First-principles data

Crystal	Symmetry	System	measured	Functional	Remark	Result
BiF3	P63/mmc	at 10 GPa	BiF3 (Fm-3m) at ambient pressure: volume 12.10 Å³/atom (295 K, diffraction)	PET-OMAD-S (machine-learned potential)	-	average volume per atom 12.0 Å³ per atom
PbBe3S3Se	Pmm2	-	-	WC	-	hole effective mass (harmonic mean over directions) 0.461 m₀
Si5C3Ge2	P3m1	-	-	rev-vdW-DF2	-	formation enthalpy 0.30 eV atom⁻¹
Sr2Al2O5	Immm	-	-	evGW0@r2SCAN	-	theoretical energy gap 4.91 eV
Zr5Bi4	P63/mcm	-	-	PET-MAD-S 1.6 (machine-learned potential)	-	average volume per atom 23.9 Å³ per atom
Au2In4Sn	I4mm	-2.4% uniaxial strain along [001]	-	PET-OMat-S (machine-learned potential)	-	average volume per atom 24.8 Å³ per atom
Co3Sn2AgIn2	R3m	-	-	r2SCAN+rVV10	doubtful: it includes the strain energy of another functional's geometry	formation enthalpy 0.26 eV atom⁻¹
Al6BAs7	R3m	+0.75% (0001) biaxial strain	-	PET-OMat-S (machine-learned potential)	-	average volume per atom 22.5 Å³ per atom
C2H9N4Te4P	Cc	P = 2.5 GPa	-	r2SCAN	-	hole effective mass (harmonic mean over directions) 0.923 m₀
HfAgSi2	P4/nmm	-	-	HISS	without LO-TO splitting	top zone-centre optical mode 319 cm^-1
PtCo5Ni4	P3m1	-	-	TM	doubtful: it includes the strain energy of another functional's geometry	formation enthalpy 0.05 eV atom⁻¹
Pt2Cu3Ga2	R3m	-	-	r2SCAN	-	calculated density 12.34 g/cc; average nearest-neighbor distance ⟨dNN⟩ 2.594 Å; a 2.785 Å; cell parameter along the c axis 43.29 Å; average Ga-site bond length (12 nearest neighbors) 2.687 Å